First-principles data

| compound | symmetry | system | method | remark | result | experiment |
|---|---|---|---|---|---|---|
| BC8 silicon | - | - | DFT (PBE) | - | cell volume per atom 18.5 Å³/atom | volume = 18.26 Å³/atom (diffraction) |
| AlBN<sub>2</sub> | No. 8 | - | GW (G₀W₀@PBE) | - | computed E<sub>g</sub>^dir 4.007 eV | - |
| NaNbS<sub>2</sub> | No. 194 | - | revPBE | - | cell volume per atom 18.6 Å³/atom | volume = 17.81 Å³/atom (diffraction) |
| MoReTe4 | Cm | - | DFT-LDA | doubtful: it includes the strain energy of another functional's geometry | formation enthalpy -0.08 eV/atom | - |
| MgNiCo<sub>4</sub>O<sub>8</sub> | No. 216 | - | PET-OMat-S (machine-learned potential) | - | lowest zone-centre optic mode frequency (negative when imaginary) 180.8 1/cm | - |
| PtCu<sub>2</sub>Co<sub>2</sub> | No. 160 | - | PET-OMat-S (machine-learned potential) | - | formation enthalpy 0.10 eV/atom | - |
| Ta2O5 | Pmmn | +1.5% biaxial strain in the (100) plane, other dimensions held | SevenNet-0+D3(BJ) (machine-learned potential) | doubtful | total energy per atom referenced to zero strain 8.494 meV per atom; mean in-plane normal stress in the tension-positive convention 5.984 GPa | - |
| Li<sub>2</sub>ZrWO<sub>6</sub> | No. 146 | - | PET-MAD-S 1.6 (machine-learned potential) | - | bulk modulus B<sub>0</sub> 118 GPa | - |
| TiNbCN | No. 187 | - | DFT (PBEsol) | - | bulk modulus B<sub>0</sub> 244 GPa | - |
| LAO | No. 164 | - | HSE06 hybrid DFT | - | computed E<sub>g</sub>^dir 4.158 eV | LaAlO3 (R-3c): band gap = 5.6 eV (single crystal, optical measurement) |
| Ca<sub>3</sub>La<sub>3</sub>Sn<sub>2</sub> | No. 47 | under biaxial strain of -3% in the (001) plane | optB88-vdW | - | cell volume per atom 31.6 Å³/atom | - |
| ordered GaTe<sub>0.25</sub>Se<sub>0.25</sub>S<sub>0.5</sub> | No. 156 | under biaxial strain of +0.5% in the (0001) plane | rVV10 | - | lowest zone-centre optic mode frequency (negative when imaginary) 20.57 1/cm | - |
| Cu<sub>2</sub>NCl | No. 5 | - | PET-OMAD-S (machine-learned potential) | - | bulk modulus B<sub>0</sub> 90 GPa | - |
| ordered KAuI<sub>1.5</sub>Br<sub>1.5</sub> | No. 42 | - | HSE06 hybrid DFT | - | computed VBM–CBM gap 0.91 eV | - |
| CaLu<sub>2</sub>ZrCu<sub>4</sub> | No. 166 | ε_[0001] = +0.75%, uniaxial | PW91 | - | average DOS within approximately ±0.2 eV of the Fermi level 0.754 states/eV per atom | - |
| ZrMoN2 | P-3m1 | +1.5% biaxial strain in the (11-20) plane | PET-OMat-S (machine-learned potential) | - | cell volume per atom 11.4 Å³/atom | - |
| CrWVO6 | P-421m | - | MACE-MPA-0 (machine-learned potential) | - | bulk modulus B<sub>0</sub> 192 GPa | - |
| RbZr<sub>2</sub>PCl<sub>6</sub> | No. 123 | - | PET-OMat-S (machine-learned potential) | - | formation enthalpy -1.24 eV/atom | - |
| cubic lanthana | - | under biaxial strain of +1.6% in the (111) plane | r2SCAN meta-GGA | - | cell volume per atom 18.7 Å³/atom | unstrained La2O3 (Ia-3): volume = 18.62 Å³/atom (diffraction) |
| ordered In<sub>0.5</sub>Ga<sub>0.5</sub>S<sub>0.5</sub>Se<sub>0.5</sub> | - | two-dimensional (2D) nanosheet, +1% in-plane biaxial strain | HSE06@PBE | - | computed E<sub>g</sub>^dir 2.159 eV | - |
| hexagonal-diamond germanium | No. 194 | ε_[11-20] = -0.75%, uniaxial | GFN1-xTB (tight binding) | - | cell volume per atom 24.3 Å³/atom | unstrained Ge (Fd-3m): volume = 22.64 Å³/atom (298 K, diffraction) |
| CoRh<sub>2</sub> | No. 225 | - | optB86b-vdW | - | average DOS within approximately ±0.2 eV of the Fermi level 1.896 states/eV per atom; mean carrier speed at the Fermi energy 2.089 10⁵ m/s; spin polarisation of the electronic states near the Fermi level -1.54 %; maximum site-projected spin moment 1.778 Bohr magnetons | - |
| Ta<sub>3</sub>WVC<sub>5</sub> | No. 44 | - | DFT (PBEsol) | - | cell volume per atom 10.4 Å³/atom | - |
| lithium scandium tetrafluoride | No. 166 | strained +1.5% in shear between [0001] and [1-100] | DFT (PBE) | - | computed E<sub>g</sub>^dir 5.975 eV | - |
| manganese(II) sulfate | No. 63 | nonmagnetic calculation | r2SCAN meta-GGA | doubtful | cell length a 5.298 angstrom; lattice parameter b 8.054 angstrom | MnSO4 (Cmcm): a = 5.267, b = 8.046, c = 6.848 Å (diffraction, on the paper's own axes) |
| SiC | P-6m2 | -1% uniaxial strain along [1-100] | GFN1-xTB (tight binding) | - | total energy per atom referenced to zero strain 1.677 meV per atom; σ (uniaxial, tension positive) -3.381 GPa | - |
| CaPbTi2O5S | Amm2 | at 2.5 GPa | r²SCAN+rVV10 | - | cell volume per atom 14.2 Å³/atom | - |
| NbSi<sub>4</sub>C<sub>3</sub>Ge<sub>2</sub> | No. 156 | under 3 GPa pressure | DFT (PBEsol) | - | cell volume per atom 13.4 Å³/atom | - |
| CaZnTe2 | R-3m | - | vdW-DF-cx | without LO-TO splitting | maximum zone-center phonon frequency (no LO-TO splitting) 203 1/cm | - |
| hexagonal iron(II) telluride | - | - | rev-vdW-DF2 | - | average DOS within approximately ±0.2 eV of the Fermi level 0.914 states/eV per atom; mean carrier speed at the Fermi energy 3.046 10⁵ m/s; spin polarisation of the electronic states near the Fermi level -22.38 %; maximum site-projected spin moment 1.682 Bohr magnetons | FeTe (P4/nmm): ordered moment = 2 μB (for Fe) |
| Al2NP | Pmn21 | - | PBE+D3(BJ) | without LO-TO splitting | maximum zone-center phonon frequency (no LO-TO splitting) 629 1/cm | - |
| ordered In<sub>0.75</sub>Ga<sub>0.25</sub>Se<sub>0.75</sub>S<sub>0.25</sub> | No. 156 | - | PBE+D3(BJ) | - | lowest zone-centre optic mode frequency (negative when imaginary) 21.15 1/cm | - |